DFT results

Within DFT (r2SCAN), BeZn2Se2Te in No. 156 is found to have an a-axis lattice constant of 4.006 angstrom and a cell parameter along the c axis of 9.789 angstrom.
Within DFT (r2SCAN), an In atom occupying a vanadium lattice site in VIr3 in No. 221 (site fraction 1/8) is found to have an a-axis lattice constant of 3.827 angstrom, an average distance from the impurity site to the 12 nearest atoms of 2.782 angstrom and a volume change per atom of 1.391 %.
USb2O6 in No. 12 was studied in r2SCAN+D3(BJ), where its a-axis lattice constant equals 13.57 angstrom, its cell length b equals 3.978 angstrom, its cell parameter along the c axis equals 5.090 angstrom, its crystallographic density Dx equals 7.195 g/cc, its avg. NN distance rNN equals 1.935 angstrom and its interaxial angle β in the conventional cell equals 104.0 deg. As measured, it has a = 13.49, b = 4.003, c = 5.142 Å (crystal structure determination, on the paper's own axes).
Sr2IrCd2 in No. 12 was studied in DFT (r2SCAN) (remark: doubtful: the k-mesh, or the interpolation on it, may be too coarse), where its a-axis lattice constant equals 11.56 angstrom, its cell length b equals 4.402 angstrom and its cell parameter along the c axis equals 12.06 angstrom.
Within DFT (r2SCAN), Sc5N4 in R-3m is found to have an a-axis lattice constant of 3.203 angstrom and a cell parameter along the c axis of 39.29 angstrom.
Ni2AgCuIn8 in No. 89 was studied in DFT (r2SCAN), where its a-axis lattice constant equals 6.629 angstrom and its cell parameter along the c axis equals 5.359 angstrom.
A Ge atom occupying an Al lattice site (12-fold site) in UFe4Al8 in No. 12 (site fraction 1/16) was studied in DFT-PBEsol, where its a-axis lattice constant equals 9.902 angstrom, its cell length b equals 8.616 angstrom, its cell parameter along the c axis equals 4.935 angstrom, its average distance from the impurity site to the 12 nearest atoms equals 2.706 angstrom and its volume change per atom equals -0.175 %.
Within DFT (r2SCAN), V substituting for Ta in M'-LuTaO4 in P2/c (1 in 4) is found to have an a-axis lattice constant of 5.028 angstrom, a cell length b of 5.386 angstrom, a cell parameter along the c axis of 5.226 angstrom, an average distance from the impurity site to the 6 nearest atoms of 1.946 angstrom and a volume change per atom of -1.962 %.